Calculations on AgTiTaO5 in P-1 with HSE yield a volume of 15.0 A^3/atom. Calculations on tetragonal Sr4LaAsSe4 in P42/m with r2SCAN+rVV10 yield a calculated density of 4.83 g/cm³, a formation energy with respect to competing phases of 18 meV per atom and a crystal binding energy relative to isolated atoms of 4.85 eV per atom. With r²SCAN, we obtain for orthorhombic Nb2MnFe2Si in Cmcm a volume of 13.4 A^3/atom. With r2SCAN+rVV10, we obtain for monoclinic Bi4SbS7 in Cm a volume of 25.4 A^3/atom. Calculations on NaLa4InGe2Te3 in P3m1 with r²SCAN yield a volume of 34.3 A^3/atom. Calculations on Zr3O3N2 in P-1 with GGA-PBEsol yield a computed min. direct gap of 2.39 eV. Calculations on Mg3Al2O6 in R-3m with r²SCAN yield an elastic shear modulus of 74 GPa and a Young's modulus of 183 GPa. With r2SCAN+U+rVV10, we obtain for orthorhombic KMoReO7 in Cmc21 an E_form of -1.98 eV per atom. Calculations on orthorhombic Nb11FeSi24 in C222 with r²SCAN yield a largest local moment of 2.09 μB, a saturation magnetisation μ_0M_s of 0.00 T, an absolute spin polarisation at the Fermi level of 0.00 % and an energy by which FM order is favored over the best competing order of -30 meV per magnetic atom. Calculations on orthorhombic Li3Ni2SbO6 in Fddd with r2SCAN+U yield a largest local moment of 1.68 μB, a saturation magnetisation μ_0M_s of 0.00 T and an energy by which FM order is favored over the best competing order of -40 meV per magnetic atom. Measurements on Li3Ni2SbO6 (C2/m) find an ordered moment of 1.62 μB (for Ni, low-temperature neutron powder diffraction). Calculations on rhombohedral Sr2Cd(PO4)2 in R-3m with r²SCAN yield a computed min. direct gap of 3.81 eV. With r²SCAN, we obtain for YIr3B in Pm-3m a calculated density of 15.17 g/cm³, a formation energy with respect to competing phases of 39 meV per atom, a crystal binding energy relative to isolated atoms of 7.03 eV per atom and a DOS at the Fermi level of 0.47 per eV per atom.